Computed values

AlNaTe2 (I4/mcm, no. 140)
functional: DFT-HSE06
calculated least direct gap: 2.03 eV

ordered Sc0.5Ga0.5N (R3m, no. 160)
functional: HSE06+D3
calculated least direct gap: 3.89 eV
density: 5.18 g/cm³
energy above competing phases: 342 meV/atom

YbHCl (P4/nmm, no. 129)
functional: DFT-r2SCAN
calculated least direct gap: 0.56 eV

AlNaSe2 (I4/mcm, no. 140)
functional: DFT-HSE06
calculated least direct gap: 3.51 eV

NbOF3 (Imm2)
functional: DFT-HSE06
calculated least direct gap: 5.67 eV

C11H9O10 (R-3, no. 148)
functional: DFT-r2SCAN
calculated least direct gap: 4.43 eV

AgBiCr2O8 (I-4)
functional: DFT-HSE06
calculated least direct gap: 2.51 eV

HfCaN2 (R-3m, no. 166)
functional: DFT-HSE06
calculated least direct gap: 2.34 eV

Na2SnF6 (P-31m)
functional: DFT-r2SCAN
calculated least direct gap: 6.35 eV

Be4TeSe3 (R3m)
functional: DFT-HSE06
calculated least direct gap: 3.47 eV

IrF3 (C2/m)
functional: DFT-HSE06
calculated least direct gap: 3.96 eV

Ra2Sc2O5 (Ima2)
functional: DFT-r2SCAN
calculated least direct gap: 2.69 eV

ZnBe3Po2Te2 (C2, no. 5)
functional: DFT-HSE06
calculated least direct gap: 2.43 eV

GaNbO4 (C2/m)
functional: DFT-HSE06
calculated least direct gap: 5.44 eV

ZnCuAgCl4 (Pc, no. 7)
functional: DFT-HSE06
calculated least direct gap: 3.11 eV

witherite (BaCO3) (Pnma)
functional: DFT-r2SCAN
calculated least direct gap: 5.00 eV

GeSi4O(AsO4)6 (R-3)
functional: DFT-r2SCAN
calculated least direct gap: 4.26 eV

ZnCl2 (R-3m, no. 166)
functional: DFT-HSE06
calculated least direct gap: 5.85 eV

Zn3S2Cl2 (Pmmm, no. 47)
functional: DFT-HSE06
calculated least direct gap: 4.13 eV

TlBO3 (R-3c, no. 167)
functional: DFT-HSE06
calculated least direct gap: 2.87 eV

orthorhombic MgSiN2 (Pna21)
functional: DFT-r2SCAN
calculated least direct gap: 5.14 eV
expt.: MgSiN2 (Pna21): smallest direct gap 6.35 eV (film, optical transmittance)

Zn2OsH6 (P2_1/c, no. 14)
functional: DFT-HSE06
calculated least direct gap: 3.07 eV

BaPdP (P21/c)
functional: DFT-r2SCAN
calculated least direct gap: 0.52 eV

ZnHgPo2O6 (R3, no. 146)
functional: DFT-HSE06
calculated least direct gap: 3.47 eV

UCeCaO6 (P3m1, no. 156)
functional: r2SCAN+U
calculated least direct gap: 2.32 eV

Sc2CBr2 (R-3m, no. 166)
functional: optB86b-vdW
calculated least direct gap: 1.10 eV

GaLi3GeO5 (C2/m, no. 12)
functional: DFT-HSE06
calculated least direct gap: 5.91 eV

K2Sn2S5 (C2/c)
functional: HSE06+D3
calculated least direct gap: 2.74 eV
density: 3.49 g/cm³
energy above competing phases: -21 meV/atom
expt.: density 3.33 g/cm³ (monoclinic, X-ray)

AlGa2AsSe3 (Cm, no. 8)
functional: DFT-HSE06
calculated least direct gap: 1.48 eV

BiICl2 (C2/m, no. 12)
functional: DFT-HSE06
calculated least direct gap: 3.34 eV

half-Heusler YPdSb (F-43m)
functional: r2SCAN+rVV10
calculated least direct gap: 1.14 eV

Cs2TeI4 (P4/mmm, no. 123)
functional: DFT-HSE06
calculated least direct gap: 1.98 eV